Computed values

[GW (G0W0@PBE)] rock-salt CsH: theoretical band gap = 4.17 eV; vs measured: band gap 4.4 eV (at zero pressure)
[revTPSS] cubic BaO3Ti (Pm-3m): volume = 13.0 Å³ per atom; vs measured: volume 12.89 Å³/atom (diffraction)
[r2SCAN meta-GGA] AsBr4Cs (Cmmm) (remark: doubtful): hole mass (harmonic mean over directions) = 1.534 m_e
[LAK] B2C2InNa (P-3m1), at 6 gigapascals: density of states within about 0.2 eV of the Fermi level = 0.168 states/eV per atom
[DFT (PBEsol)] rock-salt LaP (Fm-3m): lattice constant a = 5.981 Å, density = 5.274 g/cm³, mean distance to the nearest neighbour = 2.990 Å, shortest distance from La to its first shell of neighbours = 2.990 Å, longest distance from La to its first shell of neighbours = 2.990 Å; vs measured: a = 6.01 Å (rock-salt), density 5.18 g/cm³ (cubic, theoretical density)
[PET-OMat-S (machine-learned potential)] AsGaP2Sb2 (Cm) (remark: without LO-TO splitting): highest zone-center phonon = 351 cm⁻¹
[EAM (force field)] Al10CoMo (R-3) (remark: doubtful: it relaxed to a cell whose proportions differ from the given one's by over 8%): shear modulus (Hill average) = 28.39 GPa, Young's modulus (Hill average) = 75.83 GPa, elastic constant C11 = 131.1 GPa, elastic constant C12 = 64.96 GPa, elastic constant C13 = 48.80 GPa, elastic constant C33 = 110.6 GPa
[DFT (PBEsol)] Ti2GaAl (P4/mmm), +0.75% biaxial strain in the (001) plane: volume = 15.6 Å³ per atom
[r2SCAN meta-GGA] AlAs2In2N (Imm2): longest distance from In to its first shell of neighbours = 2.578 Å
[DFT (PBEsol)] C2SiZr (R3m) (remark: doubtful): hole mass (harmonic mean over directions) = 0.786 m_e
[DFT-LDA] Li2MoO6Sn (R-3): volume = 10.2 Å³ per atom
[DFT (PBEsol)] NaNbSe3 (R3c): theoretical smallest direct gap = 0.651 eV
[DFT (PBEsol)] Al3As2P (P3m1), biaxially strained by +2.4% in the (0001) plane (remark: without LO-TO splitting): highest zone-center phonon = 418 cm⁻¹
[MACE-MPA-0 (machine-learned potential)] Hf3NiSi4 (Pm): volume = 16.1 Å³ per atom
[GW (G0W0@PBE)] Ga4Se3S (P3m1): theoretical band gap = 1.76 eV
[DFT (PBEsol)] ordered Sc0.5In0.5N (R-3m): lattice constant a = 3.252 Å, lattice constant c = 15.57 Å, density = 6.561 g/cm³, mean distance to the nearest neighbour = 2.264 Å, shortest distance from N to its first shell of neighbours = 2.245 Å, longest distance from N to its first shell of neighbours = 2.321 Å